First-principles data

According to r2SCAN+rVV10, WRu8 (I4/mmm) has an atomic volume of 14 Å^3/atom. At the r2SCAN meta-GGA level, CeIr3 (R-3m) (+1.6% uniaxial strain along [11-20]) shows a unit-cell parameter c of 26.37 Å, a crystallographic density D_x of 16.62 g/cc, an average nearest-neighbor distance ⟨d_NN⟩ of 2.734 Å, a shortest Ir–X distance (X in the first shell) of 2.633 Å, a d_max from Ir to its first coordination shell of 3.522 Å and a mean ε_trans of -0.600 %. Experiment gives unstrained CeIr3 (rhombohedral PuNi3 type, R-3m) a = 5.295, c = 26.219 Å (hexagonal setting, diffraction).